DFT results

Calculations on a neutral Cd monovacancy (next to 1 S and 3 Se) in monoclinic Cd3Zn3TeS3Se2 in Cm, no. 8 (36 atoms per supercell) with PBEsol (remark: doubtful: it relaxed to a cell whose proportions differ from the given one's by over 8%) yield a calculated largest spacing between adjacent energy levels near the Fermi level of 1.032 eV and a calculated energy gap between occupied and unoccupied states of 0.000 eV. Calculations on a neutral C monovacancy (next to 4 Si) in orthorhombic SiC in Amm2, no. 38 (48 atoms per supercell) with HSE06 yield a calculated largest spacing between adjacent energy levels near the Fermi level of 1.068 eV and a calculated energy gap between occupied and unoccupied states of 1.068 eV. In experiments on undoped SiC (4H, P63mc), the band gap is 3.2 eV (indirect). With PBEsol, we obtain for BeAcGeH in P3m1 a calculated largest spacing between adjacent energy levels near the Fermi level of 0.714 eV and a calculated energy gap between occupied and unoccupied states of 0.714 eV. Calculations on a Br-for-O substitution in monoclinic La2C2N4O in C2/c, no. 15 (substituted fraction x = 1/6) with vdW-DF-C09 yield a calculated largest spacing between adjacent energy levels near the Fermi level of 2.137 eV and a calculated energy gap between occupied and unoccupied states of 0.368 eV. With HSE06, we obtain for rhombohedral Ga3PSb2 in R3, no. 146 a calculated largest spacing between adjacent energy levels near the Fermi level of 0.320 eV and a calculated energy gap between occupied and unoccupied states of 0.320 eV. With PBEsol, we obtain for a neutral O monovacancy in a sheet of CuAsO2 (32 atoms per supercell) a calculated largest spacing between adjacent energy levels near the Fermi level of 1.744 eV and a calculated energy gap between occupied and unoccupied states of 1.744 eV. Calculations on a neutral Sn monovacancy (next to 4 S and 2 Se) in a sheet of SnSSe (24 atoms per supercell) with HSE06 yield a calculated largest spacing between adjacent energy levels near the Fermi level of 1.165 eV and a calculated energy gap between occupied and unoccupied states of 1.165 eV. Calculations on triclinic BaPdI4O12 in P1, no. 1 with AM05 yield a calculated largest spacing between adjacent energy levels near the Fermi level of 1.931 eV and a calculated energy gap between occupied and unoccupied states of 1.931 eV. Experimentally, BaPdI4O12 (P1) has a band gap of 1.97 eV (UV-vis diffuse reflectance). With DD-RSH-CAM, we obtain for rhombohedral Rb5AgSb2 in R-3m, no. 166 a calculated largest spacing between adjacent energy levels near the Fermi level of 1.407 eV and a calculated energy gap between occupied and unoccupied states of 1.407 eV. With DD-r²SCANH, we obtain for monoclinic KNaZnO2 in C2/c, no. 15 a calculated largest spacing between adjacent energy levels near the Fermi level of 5.049 eV and a calculated energy gap between occupied and unoccupied states of 5.049 eV. With GW (G₀W₀@r²SCAN), we obtain for a neutral Ca-on-Fe antisite in CaFeO2Cl in C2/m (30-atom cell) (remark: not the ground state) a calculated largest spacing between adjacent energy levels near the Fermi level of 1.037 eV and a calculated energy gap between occupied and unoccupied states of 1.037 eV. With DD-r²SCANH, we obtain for neutral antisite Hg on the Cs sublattice in tetragonal Cs2PdHgBr6 in I4/mmm, no. 139 (40 atoms per supercell) (remark: doubtful) a calculated largest spacing between adjacent energy levels near the Fermi level of 1.410 eV. Calculations on a neutral O vacancy in SrTiO3 in R-3c (40-atom cell) with PBEsol (remark: doubtful: the moment doesn't fit the electron count, so bands are partly filled on this k-mesh) yield a calculated largest spacing between adjacent energy levels near the Fermi level of 1.865 eV and a calculated energy gap between occupied and unoccupied states of 0.000 eV. In the lab, undoped SrTiO3 (Pm-3m) shows a band gap of 3.2 eV (powder, photoelectrochemical photocurrent spectrum). With DD-r²SCANH, we obtain for a Cl-for-Se substitution in trigonal RbAg3Se2 in P-3m1, no. 164 (substituted fraction x = 1/12) (remark: doubtful) a calculated largest spacing between adjacent energy levels near the Fermi level of 1.566 eV. With PBEsol, we obtain for a Sn-for-Bi substitution (site 1 of 2) in rhombohedral CaBiO3 in R3, no. 146 (substituted fraction x = 1/6) a calculated largest spacing between adjacent energy levels near the Fermi level of 1.533 eV and a calculated energy gap between occupied and unoccupied states of 0.140 eV. With r²SCAN50, we obtain for rhombohedral YScO2 in R-3m, no. 166 a calculated largest spacing between adjacent energy levels near the Fermi level of 0.400 eV and a calculated energy gap between occupied and unoccupied states of 0.400 eV. With PBEsol, we obtain for Ag substituting for Si in Bi4Si3O12 in I-43d (1 in 6) a calculated largest spacing between adjacent energy levels near the Fermi level of 2.474 eV and a calculated energy gap between occupied and unoccupied states of 0.000 eV. As measured, undoped Bi4Si3O12 (I-43d) has an optical gap of 4.35 eV (single crystal, transmission cut-off wavelength). Calculations on hexagonal RbAlPH in P63mc, no. 186 with DD-RSH-CAM yield a calculated largest spacing between adjacent energy levels near the Fermi level of 3.573 eV and a calculated energy gap between occupied and unoccupied states of 3.573 eV. Calculations on a Hg-for-Cu substitution in tetragonal Cu2MnGeS4 in I-42m, no. 121 (substituted fraction x = 1/8) with r2SCAN yield a calculated largest spacing between adjacent energy levels near the Fermi level of 0.354 eV and a calculated energy gap between occupied and unoccupied states of 0.000 eV. Experiment gives undoped Cu2MnGeS4 (Pmn21) a band gap of 1.9 eV. With HSE06, we obtain for a neutral O vacancy (site 9 of 10) in In2SiO5 in P-1 (32-atom cell) a calculated largest spacing between adjacent energy levels near the Fermi level of 3.267 eV and a calculated energy gap between occupied and unoccupied states of 3.267 eV. With r²SCANh, we obtain for orthorhombic SrLaAgS2Te in Cmcm, no. 63 a calculated largest spacing between adjacent energy levels near the Fermi level of 1.966 eV and a calculated energy gap between occupied and unoccupied states of 1.966 eV. With HSE06, we obtain for Co3B2O6 in Pnnm (remark: not the ground state) a calculated largest spacing between adjacent energy levels near the Fermi level of 3.831 eV, a calculated energy gap between occupied and unoccupied states of 3.831 eV and a max. atomic spin moment m_s of 2.716 μB. With r2SCAN, we obtain for a neutral H interstitial defect in orthorhombic RbTl3I4 in Cmmm, no. 65 (32 atoms per supercell) (remark: doubtful) a calculated largest spacing between adjacent energy levels near the Fermi level of 1.148 eV. Calculations on a neutral Ga-on-As antisite (site 2 of 5) in Ga2Al3As5 in Cm (30-atom cell) with HSE06 yield a calculated largest spacing between adjacent energy levels near the Fermi level of 1.299 eV and a calculated energy gap between occupied and unoccupied states of 0.000 eV. With AM05, we obtain for neutral antisite Na on the Cu sublattice in hexagonal NaCuS in P63/mmc, no. 194 (24 atoms per supercell) a calculated largest spacing between adjacent energy levels near the Fermi level of 0.390 eV and a calculated energy gap between occupied and unoccupied states of 0.390 eV. Calculations on a Sc-for-Ag substitution in cubic AgBC4N4 in P-43m, no. 215 (substituted fraction x = 1/4) with PBEsol yield a calculated largest spacing between adjacent energy levels near the Fermi level of 3.075 eV and a calculated energy gap between occupied and unoccupied states of 0.436 eV. Calculations on tetragonal PbTiO3 in P4mm, no. 99 with TM yield a calculated largest spacing between adjacent energy levels near the Fermi level of 1.896 eV and a calculated energy gap between occupied and unoccupied states of 1.896 eV. Calculations on neutral antisite Be on the Cu sublattice in tetragonal BeCu2Cl4 in I-42m, no. 121 (35 atoms per supercell) with HSE06 yield a calculated largest spacing between adjacent energy levels near the Fermi level of 3.651 eV and a calculated energy gap between occupied and unoccupied states of 0.000 eV. Calculations on a Zn-for-Tl substitution in trigonal CsTlTe in P3m1, no. 156 (substituted fraction x = 1/9) with RS-DDH yield a calculated largest spacing between adjacent energy levels near the Fermi level of 1.511 eV and a max. atomic spin moment m_s of 0.108 μB. Calculations on a neutral O monovacancy (site 1 of 3) in trigonal Ag6Mo2O7F3Cl in P3m1, no. 156 (38 atoms per supercell) with HSE06 yield a calculated largest spacing between adjacent energy levels near the Fermi level of 2.858 eV and a calculated energy gap between occupied and unoccupied states of 2.858 eV. With r2SCAN, we obtain for NaLiBe2P2 in P-3m1 a calculated largest spacing between adjacent energy levels near the Fermi level of 1.866 eV and a calculated energy gap between occupied and unoccupied states of 1.866 eV. Calculations on an I-for-Te substitution (site 1 of 4) in triclinic Cd3STe2 in P1, no. 1 (substituted fraction x = 1/8) with HSE06 yield a calculated largest spacing between adjacent energy levels near the Fermi level of 0.944 eV and a calculated energy gap between occupied and unoccupied states of 0.000 eV.